DFT (LDA) predicts that Sc₃Ru₂Ga (P4/mmm, tetragonal) (+1% isotropic strain within the (001) plane) has a density of states N(E) averaged over approximately E_F ± 0.2 eV of 0.514 states/eV per atom. PET-OMat-S (machine-learned potential) predicts that FeAl₄ (I4/m, tetragonal) has a G_Hill of 46.05 GPa, a polycrystalline Young's modulus (Hill) of 122.1 GPa, a second-order elastic constant C11 of 184.8 GPa, a second-order elastic constant C12 of 73.83 GPa, a second-order elastic constant C13 of 92.56 GPa and a second-order elastic constant C33 of 165.2 GPa. DFT (PBEsol) predicts that Pb₃CdS₃Se (R3m, rhombohedral) has a mean atomic volume of 24.7 Å³/atom. DFT (r2SCAN) gives LiLuCl₄ (I4₁/a, tetragonal) (ε_biax = +2.4% in the (100) plane, all other strains zero) an E_strained − E_unstrained of 7.096 meV atom⁻¹ and an avg. in-plane stress (+ = tension) of 2.162 GPa. WC predicts that YLuCr2O8 (I-4m2) (spins alternating (001) planes) has a density of states N(E) averaged over approximately E_F ± 0.4 eV of 0.431 states/eV per atom and a max. atomic spin moment m_s of 0.803 μB. DFT (r2SCAN) gives InAuS (R-3m) a density ρ of 7.715 g/cm^3, an average distance from each atom to its closest neighbor of 2.463 angstrom, a lattice parameter a of 6.287 angstrom and a lattice parameter c of 25.94 angstrom. AM05 gives CoNi₃Al₄ (Pmmm, orthorhombic) (+2% isotropic strain within the (100) plane) a density of states N(E) averaged over approximately E_F ± 0.2 eV of 0.472 states/eV per atom. DFT (PBEsol) gives Fe₃SnGe (R-3m, rhombohedral) (parallel spin alignment) a computed E_g of 0.00 eV. GW (G0W0 from PBE) gives InAl₂As₃ (Imm2, orthorhombic) (uniaxially strained by +2% along [001]) a computed E_g of 1.81 eV. BEEF-vdW predicts that ordered Ga₀.₇₅Al₀.₂₅Sb₀.₂₅As₀.₇₅ (P3m1, trigonal) has a bulk elastic modulus of 55 GPa. MS-PBEl gives AgInSn (R3m, rhombohedral) a formation energy per atom of 0.05 eV atom⁻¹. hybrid DFT (HSE06) gives TaTiMoPd (P4mm, tetragonal) ([100]–[001] shear strain: +3%) a computed E_g of 0.00 eV. DFT (LDA) gives LiIrS₂ (P-3m1, trigonal) a reciprocal of the direction-averaged inverse hole effective mass of 0.687 mₑ, a G_Hill of 48.58 GPa, a polycrystalline Young's modulus (Hill) of 122.4 GPa, a second-order elastic constant C11 of 217.9 GPa and a second-order elastic constant C12 of 72.90 GPa. hybrid DFT (HSE06) gives Zn₂PN₃ (Cmc2₁, orthorhombic) (uniaxially strained by -1.2% along [100]) a computed E_g of 4.18 eV. Measurements on unstrained Zn2PN3 (Cmc21) find a band gap of 4.2 eV (powder, N K-edge X-ray emission and absorption spectroscopy). DFT (r2SCAN) predicts that Ag₈In₂Sb (C2/m, monoclinic) has a density ρ of 9.195 g/cm^3, an average distance from each atom to its closest neighbor of 2.798 angstrom, a lattice parameter a of 7.785 angstrom, a lattice parameter b of 13.59 angstrom, a lattice parameter c of 5.108 angstrom and a conventional-cell β of 125.8 degrees. HSE06@PBE predicts that B2PAs (P3m1) (-1.2% biaxial strain in the (0001) plane) has a computed E_g of 1.50 eV. rMS-RPBEl predicts that iron (Fm-3m, cubic) (remark: doubtful) has a total magnetic moment per atom of 2.71 μB/atom. Experimentally, Fe (Im-3m) has a saturation moment per atom of 2.221 μB (extrapolated to 0 K). AM05 gives rutile vanadium dioxide ([110]–[001] shear strain: +1.12%) a density of states N(E) averaged over approximately E_F ± 0.2 eV of 0.536 states/eV per atom, a spin polarisation of the electronic states near the Fermi level of 83.97 % and a max. atomic spin moment m_s of 1.022 μB. HISS predicts that tetragonal CHN has a computed direct gap E_g,dir of 9.587 eV. PET-OMat-S (machine-learned potential) predicts that AuAsSe (P2₁/m, monoclinic) (under 1.5 GPa) has a mean atomic volume of 20.7 Å³/atom. DFT (PBEsol) gives Bi₂GeO₅ (Cmc2₁, orthorhombic) (uniaxially strained by -2.4% along [010]) a reciprocal of the direction-averaged inverse hole effective mass of 1.456 mₑ, an E_strained − E_unstrained of 2.715 meV atom⁻¹ and a uniaxial normal stress (compression negative) of -2.426 GPa. DFT (r2SCAN) predicts that Nb2MoO8 (C2/m) has a computed direct gap E_g,dir of 0.889 eV. PBEsol+D3(BJ) gives strontium stannate (Imma, orthorhombic) (under uniaxial strain of +3.6% in the [010] direction, other dimensions fixed) an average electron effective mass of 0.35 mₑ. DFT (r2SCAN) gives Ca2Au2Ga3Al (Cm) (at 4 GPa) a largest Au–ligand distance in the first coordination shell of 3.083 angstrom and a volumetric change of -4.557 %.